DFT results

formula	symmetry	experiment	theory	cell volume per atom [Å³ per atom]
SnClF	P21/m	SnClF (Pnma): volume 22.59 Å³/atom (diffraction)	r2SCAN+rVV10	23
thallium aluminum sulfide (TlAlS2)	I4/mcm	-	r2SCAN+rVV10	23
K3VO(CO3)(O2)2	Cm	volume 15.14 Å³/atom (296 K, diffraction)	r²SCAN	15
CsBTeS	C2/m	-	r2SCAN+rVV10	35
Hf4CN3	R-3m	-	r²SCAN	12
AgScS2	Cmmm	-	r²SCAN	19
KSO2Cl	P21	-	r²SCAN	23
Sr3PtZn2Ge3	P-6m2	-	r2SCAN+rVV10	24
AgNO3	R-3c	AgNO3 (Pbca): volume 12.97 Å³/atom (diffraction)	r2SCAN+rVV10	13
K5Bi4	C2/m	-	r2SCAN+rVV10	41
CuBr	Fm-3m	CuBr (F-43m): volume 23.09 Å³/atom (diffraction)	r²SCAN	19
ScZr3Cd4	Im-3m	-	r²SCAN	22
BaCd2 intermetallic	Imma	-	r²SCAN	32
sodium barium phosphide (NaBaP)	P63/mmc	NaBaP (P-62m): volume 28.37 Å³/atom (diffraction)	r2SCAN+rVV10	28
Ba6PbBi2 intermetallic	I4/mmm	-	r²SCAN	48
ZrSn(BO3)2	R-3	-	r²SCAN	12
Ag2HgTeI2	Cmc21	-	HSE06+D3	32
filled skutterudite LaOs4P12	Im-3	-	r²SCAN	16
BaTiSi2O7	P4bm	BaTiSi2O7 (P-1): volume 13.37 Å³/atom (295 K, diffraction)	r²SCAN	14
Ag3TeI	Pc	-	r2SCAN+rVV10	26
CdZnOF2	Cc	-	rev-vdW-DF2	13
sodium bromide (NaBr3)	R-3m	-	r²SCAN	35
rhombohedral Cr2S3	-	-	r²SCAN	17
Rb3V3O6(BO3)2	P31m	-	r²SCAN	14
GeSi2C3	Cmc21	-	r²SCAN	11
Mg3Al2O6	C2/m	-	HSE	9
strontium hydride (SrH2)	I4/mmm	SrH2 (Pnma): volume 14.93 Å³/atom (293 K, diffraction)	HSE	14
KLaPd4 intermetallic	F-43m	-	r²SCAN	20
strontium nickel silicide (SrNiSi3)	I4mm	-	r²SCAN	17
tetragonal LiYO2	I41/amd	LiYO2 (P21/c): volume 12.87 Å³/atom (diffraction)	r2SCAN+rVV10	13
cesium sodium chromium chloride (Cs2NaCrCl6)	Fm-3m	-	r2SCAN+rVV10	27
LiSc2O3	C2/m	-	r²SCAN	10